Within r²SCAN+rVV10, RbMgSF (space group P63mc) is found to have a volume of 23.1 Å³/atom.

Experiment gives NaBO2 (R-3c) a volume of 11.08 Å³/atom (diffraction). Within DFT (r2SCAN), sodium metaborate (space group P2_1/c) is found to have a volume of 12.8 Å³/atom.

Th3CTe (space group Cmcm) was studied in DFT (r2SCAN), where its volume equals 26.8 Å³/atom.

Within r²SCAN+rVV10, Cu3Sc2LiP4 (space group P3m1) is found to have a volume of 15.5 Å³/atom.

Ta2N3 (space group C2/m) was studied in DFT (r2SCAN), where its volume equals 12.0 Å³/atom.

NiK2S2 (space group Immm) was studied in r²SCANh, where its volume equals 22.6 Å³/atom.

V2Te4O13 (space group P2_1/c) was studied in r²SCAN+D4, where its volume equals 14.8 Å³/atom.

Measurements on CsF (Fm-3m) find a volume of 27.11 Å³/atom (diffraction). Within DFT (r2SCAN), caesium fluoride (space group P6_3/mmc) is found to have a volume of 27.3 Å³/atom.

Experiment gives SrCoO3 (Pm-3m) a volume of 11.23 Å³/atom (diffraction). Within DFT (r2SCAN), SrCoO3 (space group I4/mmm) is found to have a volume of 11.3 Å³/atom.

CuLuPbS3 (space group Cmcm) was studied in hybrid DFT (HSE06), where its volume equals 21.1 Å³/atom.

CoLi2O2F (space group P-3m1) was studied in r²SCAN+U, where its volume equals 7.9 Å³/atom.

In experiments on LaAsTe (Pnma), the volume is 28.05 Å³/atom (153 K, diffraction). Within r²SCAN+rVV10, LaAsTe (space group Pnma) is found to have a volume of 28.5 Å³/atom.

YSb3 (space group Pm-3m) was studied in DFT (r2SCAN), where its volume equals 26.9 Å³/atom.

Experimentally, Ag2PbO2 (C2/c) has a volume of 17.34 Å³/atom (diffraction). Ag2PbO2 (space group C2/c) was studied in DFT (r2SCAN), where its volume equals 17.7 Å³/atom.

Within DFT (r2SCAN), Ca5AsCl7 (space group R-3m) is found to have a volume of 29.3 Å³/atom.

As measured, HoN (Fm-3m) has a volume of 14.47 Å³/atom (diffraction). Within DFT (r2SCAN), HoN (space group Fm-3m) is found to have a volume of 14.3 Å³/atom.